Computed values

TiGeO4 in F-43m, No. 216, at 4.5 GPa; MACE-MPA-0+D3(BJ) (machine-learned potential) (remark: without LO-TO splitting); ω_max(Γ) 1018 cm⁻¹
TaVO5 in Pmc21; DFT-PBEsol; average volume per atom 15.5 A^3/atom; vs experiment: TaVO5 (Pnma): volume 16.19 Å³/atom (diffraction)
A-type lutetia in P-3m1, No. 164; DFT-HSE06; theoretical E_g 5.63 eV; vs experiment: Lu2O3 (cubic, Ia-3): band gap 5.8 eV
YHfFe4 in F-43m; PET-OMat-S (machine-learned potential); min. optical phonon freq. at Γ (imag. as negative) 126.9 cm⁻¹
GeSi3 in R3m, No. 160; revPBE; theoretical smallest direct gap 1.188 eV
Ag3Co3Sn2 in R-3m, No. 166; DFT-PBE; crystal density 9.483 g/cm3; average nearest-neighbor distance 2.586 angstrom; a-axis length 4.508 angstrom; unit-cell parameter c 22.02 angstrom; Co-site bond length averaged over the 8 nearest neighbours 2.688 angstrom
CdHgSeTe in P3m1, No. 156; MACE-MPA-0 (machine-learned potential); average volume per atom 33.9 A^3/atom
Re4SeTe7 in P3m1, No. 156; DFT (LDA); average volume per atom 24.0 A^3/atom
yttrium orthoaluminate in R32, No. 155; DFT-PBEsol (remark: without LO-TO splitting); ω_max(Γ) 696 cm⁻¹
Mg2GeSiN4 in Pc, No. 7, at 2.5 GPa; DFT-r2SCAN; min. optical phonon freq. at Γ (imag. as negative) 176.3 cm⁻¹; mean clamped-ion dielectric constant 4.319; long-wavelength index of refraction (isotropic average) 2.078
KNaMnO2 in Cccm; DFT-r2SCAN; total magnetic moment per atom 0.00 μB/atom
GeSn2N4 in P21/m, +2% biaxial strain in the (001) plane; DFT-PBE; average volume per atom 15.9 A^3/atom
WPI in P-6m2; rev-vdW-DF2; crystal density 9.289 g/cm3; average nearest-neighbor distance 2.631 angstrom; a-axis length 3.375 angstrom; unit-cell parameter c 12.38 angstrom; P-site bond length averaged over the 3 nearest neighbours 2.448 angstrom
Fe7Co4Mn3 in P4/mmm, No. 123; DFT-PBE; crystal density 8.226 g/cm3; average nearest-neighbor distance 2.446 angstrom; a-axis length 2.833 angstrom; unit-cell parameter c 19.91 angstrom; Mn-site bond length averaged over the 12 nearest neighbours 2.573 angstrom
Pb2SbNbO6 in Pmm2, No. 25, on the lattice of Pb2SbVO6; DFT-PBEsol (remark: doubtful: a control may not isolate what it is meant to, or may not be quite as described); average nearest-neighbor distance 2.039 angstrom
EuGe2-type barium disilicide; DFT-PBE; average volume per atom 25.6 A^3/atom; vs experiment: volume 25.20 Å³/atom (diffraction)
β-quartz silica; SevenNet-0 (machine-learned potential); energy relative to the P3221 phase 3.36 meV per atom
Cs2LiSbI6 in Fm-3m, No. 225, +1.5% biaxial strain in the (001) plane, other dimensions held; DFT-PBEsol (remark: without LO-TO splitting); ω_max(Γ) 207 cm⁻¹
AgGaSTe in R3m; PET-MAD-S 1.6+D3(BJ) (machine-learned potential); E_form -0.42 eV/atom
TaV2MoCN3 in P3m1, No. 156, +2.4% biaxial strain in the (0001) plane; DFT-PBEsol (remark: doubtful: it includes the strain energy of another functional's geometry); strain energy 38.12 meV per atom
Ga4TeSe2S in P3m1, No. 156; PBEsol+D3(BJ); E_form -0.48 eV/atom
Hf2SiGeO8 in I-4, No. 82; RPBE (remark: doubtful); harmonic average of the effective mass of holes over crystal directions 1.500 m0
zinc chromite in I41/amd, No. 141, +2.25% biaxial strain in the (001) plane; DFT-PBEsol; a-axis length 6.028 angstrom; unit-cell parameter c 7.914 angstrom; crystal density 5.391 g/cm3; average nearest-neighbor distance 1.975 angstrom; minimum first-shell coordination distance d_min of Cr 1.979 angstrom; d_max from Cr to its first coordination shell 1.997 angstrom; vs experiment: unstrained ZnCr2O4 (Fd-3m): density 5.29 g/cm³ (298 K); unstrained ZnCr2O4 (I41/amd): a = 5.889, c = 8.317 Å (6.9 K, synchrotron X-ray powder diffraction)
Mg5ZnO6 in Cmmm, +1% biaxial strain in the (001) plane, other dimensions held; PET-OMat-S (machine-learned potential); strain energy 2.092 meV per atom; average in-plane stress (σ_xx + σ_yy)/2 (tensile > 0) 3.340 GPa
NiCo2As2Cl2 in Cm, No. 8; DFT-PBE; average volume per atom 16.9 A^3/atom
germania in C2221, No. 20; PBE+D3(BJ); E_form -1.46 eV/atom; vs experiment: GeO2 (phase not stated): formation enthalpy -538 kJ/mol, or -1.86 eV/atom (298 K)
Nb2MnB2 in P4/mbm, No. 127, no spin; DFT (LDA); DOS within ~0.2 eV of E_F 0.643 states/eV per atom
In3P2As in I-4m2, No. 119; DFT-r2SCAN; average volume per atom 26.6 A^3/atom
Pb4C3Ge in P-43m, No. 215; DFT (LDA); E_form 1.34 eV/atom
WMoS3Se in P3m1, No. 156, -4.5% biaxial strain in the (0001) plane; GW (G₀W₀@PBEsol); theoretical E_g 1.33 eV
L21 LaAg2In; DFT-r2SCAN; DOS within ~0.2 eV of E_F 0.367 states/eV per atom; mean Fermi velocity ⟨v_F⟩ 6.660 10⁵ m/s
Zn2AsBr in P3m1, No. 156, +1.5% biaxial strain in the (11-20) plane; PET-MAD-S 1.6 (machine-learned potential); strain energy 1.956 meV per atom; average in-plane stress (σ_xx + σ_yy)/2 (tensile > 0) 0.781 GPa